Computed values

[HSE] Y2SeS [R3m] (remark: without LO-TO splitting): top zone-centre optical mode = 321 cm⁻¹
[GGA-PBEsol] phi-AgIn2 [I4/mcm], at 2 GPa (remark: without LO-TO splitting): top zone-centre optical mode = 186 cm⁻¹
[r²SCAN] Lu4S4TeSe [C2/m, no. 12] (remark: without LO-TO splitting): top zone-centre optical mode = 334 cm⁻¹
[r²SCAN] MgZn2In2O6 [R3m, no. 160], biaxial ε∥ = +2%, (11-20) plane (remark: without LO-TO splitting): top zone-centre optical mode = 723 cm⁻¹
[PBEsol+D3] Ag2GaBO4 [I-4, no. 82], biaxial ε∥ = +1.5%, (001) plane (remark: without LO-TO splitting): top zone-centre optical mode = 876 cm⁻¹
[HSE06+D3(BJ)] Bi2S2Te [C2/m] (remark: without LO-TO splitting): top zone-centre optical mode = 258 cm⁻¹
[r²SCAN] Cs4RbCuO2Se [P4/mmm, no. 123] (remark: without LO-TO splitting): top zone-centre optical mode = 619 cm⁻¹
[PET-MAD-S 1.6 (machine-learned potential)] YZrCu2In2 [P-6m2, no. 187] (remark: without LO-TO splitting): top zone-centre optical mode = 202 cm⁻¹
[PET-OMat-S (machine-learned potential)] LaZnCu4 [F-43m, no. 216] (remark: without LO-TO splitting): top zone-centre optical mode = 247 cm⁻¹
[GGA-PBEsol] Mg3Al3Sb3SO2 [Cm, no. 8] (remark: doubtful: the cell's symmetry or starting geometry may have kept it from a lower structure; without LO-TO splitting): top zone-centre optical mode = 602 cm⁻¹
[r²SCAN] LiLuNiSn [F-43m, no. 216], biaxial ε∥ = +1%, (001) plane (remark: without LO-TO splitting): top zone-centre optical mode = 378 cm⁻¹
[r²SCAN] Mo3Cr [Immm, no. 71], +2% (001) biaxial strain, out-of-plane dimension fixed (remark: without LO-TO splitting): top zone-centre optical mode = 270 cm⁻¹
[HSE12s] BaPdCuGa [R3m, no. 160] (remark: without LO-TO splitting): top zone-centre optical mode = 186 cm⁻¹
[r²SCAN] LiZn2ScSe4 [I-42m, no. 121], in the LiZn2GaSe4 lattice (remark: without LO-TO splitting): top zone-centre optical mode = 398 cm⁻¹
[GGA-PBEsol] ZrTiGe2Sb2 [P4mm, no. 99] (remark: without LO-TO splitting): top zone-centre optical mode = 260 cm⁻¹
[GGA-PBEsol] MgZrN2 [R-3m], -3% biaxial strain in the (0001) plane (remark: without LO-TO splitting): top zone-centre optical mode = 661 cm⁻¹
[GGA-PBEsol] AgHg2InTe4 [I-42m, no. 121] (remark: without LO-TO splitting): top zone-centre optical mode = 161 cm⁻¹
[GGA-PBEsol] KRb3Pt2H4 [P-4m2, no. 115], -0.8% axial strain in the [100] direction (remark: without LO-TO splitting): top zone-centre optical mode = 2005 cm⁻¹
[r²SCAN] MgPbBeSnTe4 [P2/m, no. 10] (remark: without LO-TO splitting): top zone-centre optical mode = 212 cm⁻¹
[r²SCAN] Ru3Zn [P4/mmm, no. 123] (remark: without LO-TO splitting): top zone-centre optical mode = 236 cm⁻¹
[HSEsol] BaRhGeSi2 [I4mm] (remark: without LO-TO splitting): top zone-centre optical mode = 322 cm⁻¹
[r²SCAN] Sr4Sb2O [I4mm, no. 107], biaxial ε∥ = -1.2%, (001) plane (remark: without LO-TO splitting): top zone-centre optical mode = 313 cm⁻¹
[optB88-vdW] alpha-GeTe, strained +0.75% in shear between [0001] and [1-100] (remark: doubtful: the differences between the cells may be largely numerical noise or rounding; without LO-TO splitting): top zone-centre optical mode = 148 cm⁻¹ [observed: unstrained GeTe (rhombohedral ferroelectric, R3m): highest zone-centre phonon 127 cm⁻¹ (Raman scattering)]
[BEEF-vdW] ZrTe2 [R-3m, no. 166] (remark: without LO-TO splitting): top zone-centre optical mode = 203 cm⁻¹